Computed values

Task: estimate the DFT-HSE06 result for KLa2NbO6 (C2/m).
Answer: computed band gap 5.3 eV

Task: estimate the r2SCAN+rVV10 result for the (011) facet of Rb<sub>2</sub>PbO<sub>2</sub> (P-1).
Answer: surface energy 0.3 J/m2

Task: estimate the DFT-r2SCAN result for LaTaON2 (P1).
Answer: bulk modulus B 200 GPa

Q: What does r2SCAN+rVV10 give for SnSi7 (P-43m)?
A: The average volume per atom is 22 Å3/atom.

Q: What does DFT-r2SCAN give for La<sub>2</sub>Ir<sub>3</sub>Al (R-3m)?
A: The theoretical density is 12.73 g/cm³, the decomposition energy (negative if stable) is 14 meV per atom, the cohesive energy is 6.33 eV atom⁻¹ and the DOS at E<sub>F</sub> is 0.34 per eV per atom.

Task: estimate the DFT-r2SCAN result for Zr<sub>3</sub>ZnC (Cmcm).
Answer: elongation of the equilibrium morphology 1.08, flatness of the crystal's equilibrium form 1.201, Wulff area fraction of the main facet family 26 %, Wulff-averaged surface energy 1.89 J/m2, E<sub>form</sub> (5 nm NP) -0.327 eV atom⁻¹ and sphericity (Wulff construction) 0.94

Task: estimate the r2SCAN+rVV10 result for SbAs<sub>3</sub>Te<sub>6</sub> (Cm).
Answer: theoretical density 6.07 g/cm³, decomposition energy (negative if stable) 12 meV per atom and cohesive energy 2.73 eV atom⁻¹

Q: What does r2SCAN, against HSE06's band edges give for V on Te's site in Si19Te8 (R3c)?
A: The donor ionization energy is 0.35 eV, the E<sub>A</sub> − E<sub>V</sub> is 1.06 eV and the min(E<sub>T</sub> − E<sub>V</sub>, E<sub>C</sub> − E<sub>T</sub>) for the deepest defect level is 0.64 eV.

Task: estimate the r2SCAN+rVV10 result for Y3H2 (P-3m1).
Answer: G 32 GPa and Young's modulus (Y) 79 GPa

Q: What does the study of a defect in HSE06 (with r2SCAN+rVV10's lattice and size correction) give for a Ru dopant on an Al site (RuAl) in ordered Ga<sub>0.875</sub>Al<sub>0.125</sub>Sb (F-43m)?
A: The donor level below the CBM (HSE06) is 0.68 eV, the acceptor transition level of the defect above the valence band maximum (HSE06) is 0.67 eV and the HSE06 depth of the defect's deepest level from the nearer band edge is 0.26 eV.

Q: What does RPBE give for the (111) facet of PdCdSb (F-43m)?
A: The ΔE_OH* (RPBE) is 0.32 eV, the ΔE_OOH* (RPBE) is 3.65 eV and the difference in adsorption energies ΔΔE_ads(OH − OOH) at the RPBE level is -3.331 eV.

Q: What does HSEsol give for perovskite KTO (remark: without LO-TO splitting)?
A: The highest optical phonon frequency at Γ is 546 cm⁻¹.
In experiments on it, the highest zone-centre phonon is 546 cm⁻¹ (single crystal, 300 K, hyper-Raman scattering).

Q: What does r2SCAN+rVV10 give for Ag<sub>2</sub>HgGeTeSe<sub>3</sub> (P1)?
A: The E<sub>form</sub> is -0.2 eV atom⁻¹.

Q: What does DFT-r2SCAN give for BaPt2SnBi (P21/m)?
A: The bulk modulus B is 85 GPa.

Task: estimate the r2SCAN+rVV10 result for BaMgPb11 (C2/m).
Answer: E<sub>form</sub> -0.1 eV atom⁻¹

Q: What does DFT-r2SCAN give for LaBiO<sub>3</sub> (R3c)?
A: The net spin moment is 0.0 Bohr magnetons per atom.